Calculated properties

hexagonal-diamond Ge | DFT-PBEsol | unit cell dimension a 4.006 angstrom | unit-cell parameter c 6.606 angstrom | mass density 5.254 g/cc | mean nearest-neighbour distance 2.458 angstrom | minimum first-shell distance around Ge 2.458 angstrom | maximum distance from Ge to its first-shell neighbors 2.473 angstrom [expt.: Ge (Fd-3m): density = 5.323 g/cm³ (at STP); Ge (P63/mmc): a = 3.986, c = 6.577 Å (nanostructure, synchrotron X-ray diffraction)]
tetragonal potassium zinc oxide (K2Zn6O7) (P4_2/mnm), (001)-plane biaxial strain: -1.6% | DFT (r2SCAN) | unit cell dimension a 10.67 angstrom | unit-cell parameter c 3.383 angstrom | mass density 5.021 g/cc | mean nearest-neighbour distance 2.031 angstrom | minimum first-shell distance around Zn 1.868 angstrom | maximum distance from Zn to its first-shell neighbors 2.011 angstrom
tetragonal RuRhAl2 intermetallic (P4/mmm) | DFT-PBEsol | unit cell dimension a 4.194 angstrom | unit-cell parameter c 2.983 angstrom | mass density 8.164 g/cc | mean nearest-neighbour distance 2.573 angstrom
trigonal cadmium mercury telluride (Cd5HgTe6) (P3m1) | DFT (LDA) | unit cell dimension a 4.523 angstrom | unit-cell parameter c 22.12 angstrom | mass density 6.474 g/cc | mean nearest-neighbour distance 2.766 angstrom
cubic TiCaO3 | DFT-PBEsol | unit cell dimension a 3.844 angstrom | mass density 3.973 g/cc | mean nearest-neighbour distance 2.081 angstrom [expt.: a = 3.897 Å (cubic perovskite, high-temperature phase, above 1634 K); TiCaO3 (perovskite, Pnma): density = 3.98 g/cm³]
TiNiAl2 (Pmc21), +2% biaxial strain in the (100) plane | DFT-PBEsol | unit cell dimension a 4.252 angstrom | lattice parameter b 5.553 angstrom | unit-cell parameter c 4.887 angstrom | mass density 4.620 g/cc | mean nearest-neighbour distance 2.625 angstrom | minimum first-shell distance around Al 2.604 angstrom
trigonal hafnium molybdenum nitride (HfMoN2) (P-3m1), (0001)-plane biaxial strain: -3% | DFT-PBE | unit cell dimension a 2.872 angstrom | unit-cell parameter c 5.884 angstrom | mass density 11.95 g/cc | mean nearest-neighbour distance 2.200 angstrom | minimum first-shell distance around Hf 2.250 angstrom | maximum distance from Hf to its first-shell neighbors 2.250 angstrom
YP (Fm-3m) | DFT-PBEsol | unit cell dimension a 5.603 angstrom | mass density 4.528 g/cc | mean nearest-neighbour distance 2.801 angstrom | minimum pair distance r_min around Y sites 2.801 angstrom [expt.: a = 5.661 Å (X-ray diffraction), density = 4.32 g/cm³ (X-ray)]
monoclinic potassium iron vanadium oxide (K2Fe2V4O13) (C2/m) | PBE+U | unit cell dimension a 15.64 angstrom | lattice parameter b 3.857 angstrom | unit-cell parameter c 9.140 angstrom | β (conventional cell) 99.40 °
rhombohedral ruthenium palladium silicide (RuPdSi4) (R-3m), (0001)-plane biaxial strain: +1% | DFT-PBE | unit cell dimension a 3.932 angstrom | unit-cell parameter c 42.38 angstrom | mass density 5.615 g/cc | mean nearest-neighbour distance 2.447 angstrom | minimum first-shell distance around Si 2.397 angstrom | maximum distance from Si to its first-shell neighbors 2.725 angstrom
hexagonal WNbS2Te2 (P-6m2) | PBE+D3(BJ) | unit cell dimension a 3.383 angstrom | unit-cell parameter c 12.70 angstrom | mass density 7.867 g/cc | mean nearest-neighbour distance 2.600 angstrom | minimum first-shell distance around S 2.484 angstrom | maximum distance from S to its first-shell neighbors 2.484 angstrom
tetragonal Ti2CN (P4/mmm), pressure: 6 GPa | DFT-PBEsol | unit cell dimension a 2.982 angstrom | unit-cell parameter c 4.222 angstrom | mass density 5.383 g/cc | mean nearest-neighbour distance 2.109 angstrom | minimum first-shell distance around N 2.109 angstrom | maximum distance from N to its first-shell neighbors 2.111 angstrom
trigonal TaCr3CN3 (P3m1), -0.8% uniaxial strain parallel to [0001] | DFT-PBEsol | unit cell dimension a 2.767 angstrom | unit-cell parameter c 10.47 angstrom | mass density 9.348 g/cc | mean nearest-neighbour distance 2.036 angstrom | minimum first-shell distance around N 2.013 angstrom | maximum distance from N to its first-shell neighbors 2.181 angstrom
monoclinic platinum palladium nickel silicide (PtPd2NiSi4) (Pm) | DFT (LDA) | unit cell dimension a 5.424 angstrom | lattice parameter b 3.462 angstrom | unit-cell parameter c 5.837 angstrom | mass density 8.773 g/cc | mean nearest-neighbour distance 2.354 angstrom | β (conventional cell) 90.26 °
monoclinic AlGa4PAs4 (Cm), (001)-plane biaxial strain: +2.25% | DFT-PBEsol | unit cell dimension a 13.47 angstrom | lattice parameter b 4.063 angstrom | unit-cell parameter c 9.720 angstrom | mass density 4.639 g/cc | mean nearest-neighbour distance 2.433 angstrom | minimum first-shell distance around Al 2.463 angstrom
rhombohedral nickel zinc titanium oxide (NiZnTi2O6) (R3), -3% uniaxial strain parallel to [1-100] | DFT-PBEsol | unit cell dimension a 4.939 angstrom | unit-cell parameter c 13.82 angstrom | mass density 5.279 g/cc | mean nearest-neighbour distance 1.892 angstrom | minimum first-shell distance around Zn 1.996 angstrom | maximum distance from Zn to its first-shell neighbors 2.236 angstrom